According to r2SCAN+U, MnCa2SbO6 (P2_1/m) (at a temperature of 600 K) has a κL of 2.7 W/m·K, an isotopically pure lattice thermal conductivity of 2.7 W/m·K, a lattice thermal conductivity including grain-boundary scattering (100 nm grains) of 2.3 W/m·K, a thermal diffusivity of the lattice of 0.81 mm²/s, a volumetric heat capacity at constant volume of 3.28 MJ/(m³ K) and a mode-heat-capacity-weighted average anharmonic linewidth as a percentage of frequency of 5.2.
When Ga6Fe6Sc (Immm) is measured, the volume is 13.99 Å³/atom (diffraction). According to r2SCAN, Ga6Fe6Sc (Immm) has a volumetric expansion from zero-point vibrations relative to the static lattice of 0.60 % of volume, an equilibrium volume at 300 K of 14.04 A^3/atom, a mass density at 300 K of 7.26 g/cm³, a static bulk modulus of 121 GPa, a bulk modulus K at T = 0 K of 117 GPa and a bulk modulus K at T = 300 K of 113 GPa.
At the HSE06 + SOC level, stannite CdAg2GeSe4 (I-42m) shows a thermoelectric power of the undoped crystal at 600 K with density-of-states scattering of -687 uV/K and a thermoelectric power of the undoped crystal at 900 K with density-of-states scattering of -448 uV/K.
At the r2SCAN level, CaGe2O5 (Pbam) (remark: without LO-TO splitting) shows an ω_max(Γ) of 793 cm^-1.
According to r2SCAN, the Rh 3d core level of Rh2S3 (Pbcn) (reference: rhodium, in space group 225) has a BE relative to the VBM of 307.98 eV, a XPS chemical shift of 0.78 eV, a core-level shift in the initial-state approximation of 0.08 eV and a core-hole screening contribution to the binding energy shift of 0.69 eV.
At the r2SCAN + SOC level, p-type carriers in Sr3Ba3As4P2 (P-62m) (remark: The undoped crystal's own electrons and holes change the coefficient by 10 μV/K or more up to 10¹⁸ per cm³ at 600 K and up to 10¹⁹ at 900 K, and the second set's often at heavier doping and lower temperature too. Those values, of which some even have their sign reversed, hang on the gap, and on giving electrons and holes the same relaxation time. r2SCAN usually makes a gap too narrow. HSE06 gives these bands a gap of 0.87 eV) shows a thermopower S with 1e+18 carriers/cm³ at 300 K of 456 uV/K, a thermopower S with 1e+19 carriers/cm³ at 300 K of 264 uV/K, a thermopower S with 1e+20 carriers/cm³ at 300 K of 109 uV/K and a thermopower S with 1e+21 carriers/cm³ at 300 K of 39 uV/K.
According to r2SCAN + SOC, holes in NaCaSiO3(OH) (P21) (remark: The holes are so heavy that they may hop rather than move in bands, which the calculation assumes) has a thermopower S with 1e+18 carriers/cm³ at 300 K of 759 uV/K, a thermopower S with 1e+19 carriers/cm³ at 300 K of 561 uV/K, a thermopower S with 1e+20 carriers/cm³ at 300 K of 363 uV/K and a thermopower S with 1e+21 carriers/cm³ at 300 K of 172 uV/K.
According to r2SCAN, gamma-Er2Si2O7 (at a temperature of 600 K) has a 50% thermal conductivity accumulation frequency at 100 nm grain size of 68 cm^-1 and a 90% thermal conductivity accumulation frequency at 100 nm grain size of 393 cm^-1.